Computed values

Hf3Ni7 in P-1, (1-10) surface, no spin | r2SCAN | work function 4.3 eV
AgTbSe<sub>2</sub> in I4<sub>1</sub>md | r2SCAN, averaged at 300 K, over all directions | mean hole mass 0.48 mₑ
RhNiAs(111) surface in P4/nmm, sites: 1 | RPA, on RPBE's structures | adsorption energy of H in the RPA -0.64 eV | adsorption energy of CO in the RPA -1.36 eV | adsorption energy of H less that of CO in the RPA 0.72 eV
Zn<sub>4</sub>KAs<sub>2</sub>P(10-14) surface in R-3m | band alignment in G0W0 (on r2SCAN's bands) | ionisation energy by G0W0 at the most stable face 4.15 eV | electron affinity by G0W0 at the most stable face 3.56 eV
SnGa<sub>2</sub>Te in I-42d | r2SCAN | density 5.33 g/cm³ | energy above competing phases 36 meV/atom | cohesive energy 2.98 eV/atom
BaSb<sub>2</sub>P in C2/m | r2SCAN+rVV10 | shear modulus 20 GPa | Young's modulus 50 GPa
Pr<sub>4</sub>Te<sub>3</sub>I in I4/mmm | r2SCAN (remark: 4f moments left out) | net magnetic moment 0.0 μB/atom
Ag<sub>2</sub>Y<sub>5</sub>Si<sub>2</sub> in Cmce | r2SCAN | density 5.39 g/cm³ | cohesive energy 4.50 eV/atom | states at Fermi level 0.726 per eV per atom
CuBaSiTe<sub>3</sub> in Pc | an optimally tuned hybrid with spin-orbit coupling | theoretical band gap 2.4 eV; vs measured: CuBaSiTe3 (monoclinic): band gap = 1.65 eV
RuSi2 in Cmce, (211) surface | r2SCAN | surface energy 1.9 J/m2
titanium nitride fluoride(001) surface in Pmmn | r2SCAN+rVV10 | semilocal electron affinity 5.65 eV | semilocal ionisation energy 6.61 eV
Pb2TmSbO6 in C2/c, No. 15, (1 0 -1) face | r2SCAN | surface energy 0.9 J/m2
chalcopyrite CuGaSe2 in I-42d | r2SCAN+rVV10 | formation energy -0.6 eV/atom; vs measured: formation enthalpy = -316.6 kJ/mol
CBTS in P3<sub>1</sub>21 | r2SCAN | theoretical band gap 0.8 eV; vs measured: band gap = 1.88 eV (UV-vis diffuse reflectance)
ordered Mg<sub>0.25</sub>Cd<sub>0.25</sub>Zn<sub>0.5</sub>O in Pmn2<sub>1</sub> | HSE06 | net magnetic moment 0.0 μB/atom
Y<sub>4</sub>GeSe<sub>3</sub>(001) surface in I4/mmm | r2SCAN | surface energy 0.7 J/m2